{"compound": "BaTiS4(110) surface", "space_group": "No. 15", "system": "12.7 Å slab", "method": "HSE06", "calculated band gap [eV]": 2.3}
{"compound": "KCu2NbSe4", "space_group": "No. 6", "system": "substitutional antimony impurity at the selenium site (Sb_Se) (next to 1 Cu and 1 Nb), 1/16 substitution", "method": "GGA-PBEsol", "remark": "doubtful", "substitution energy E_sub [eV]": 2.3}
{"compound": "MgLa2Y", "space_group": "I-4m2", "system": "(100) surface, 7.4 Å film", "method": "vdW-DF-cx", "calculated band gap [eV]": 0.0}
{"compound": "Mg14InSn", "space_group": "No. 123", "system": "neutral nitrogen interstitial (N_i), supercell size: 32 atoms", "method": "r²SCAN", "electronic density of states near the Fermi level (within about 0.4 eV) [states/eV per atom]": 0.373}
{"compound": "BaMgBiF", "space_group": "P4/nmm", "system": "(100) surface, 13.9 Å film", "experimental value": "bulk BaMgBiF (LaOAgS-type (1111) tetragonal, P4/nmm): band gap = 0.9 eV (powder, diffuse reflectance)", "method": "LDA", "calculated lowest direct bandgap [eV]": 0.796}
{"compound": "Hf2ZrC3", "space_group": "I4/mmm", "system": "(100) surface, 9.8 Å film", "method": "SevenNet-l3i5 (machine-learned potential)", "specific surface energy [J/m^2]": 3.0}
{"compound": "YTi2Co2", "space_group": "No. 139", "system": "substitutional copper impurity at the cobalt site (Cu_Co), 1/10 substitution", "method": "r²SCAN", "electronic density of states near the Fermi level (within about 0.4 eV) [states/eV per atom]": 0.753}
{"compound": "TaW7", "space_group": "No. 200", "system": "substitutional zirconium impurity at the tantalum site (Zr_Ta), 1/8 substitution", "method": "optB88-vdW", "remark": "doubtful", "electronic density of states near the Fermi level (within about 0.4 eV) [states/eV per atom]": 0.527}
{"compound": "MgTiIrAl", "space_group": "No. 216", "system": "substitutional thallium impurity at the aluminum site (Tl_Al), doped with 12.5% thallium", "method": "HSE06", "lattice constant a [Å]": 6.230, "⟨d⟩ from the doped site to its 8 NNs [Å]": 2.773, "atomic volume change ΔΩ/Ω_0 [%]": 1.632}
{"compound": "Au3Sn2Ge2", "space_group": "No. 12", "method": "vdW-DF3-opt2", "calculated band gap [eV]": 0.0}
{"compound": "Mn2SiGe3", "space_group": "No. 38", "method": "HSE12s", "remark": "not the ground state", "magnetic moment [μ_B/atom]": 1.0}
{"compound": "MoPd7", "space_group": "No. 69", "method": "r²SCAN", "electronic density of states near the Fermi level (within about 0.4 eV) [states/eV per atom]": 0.920}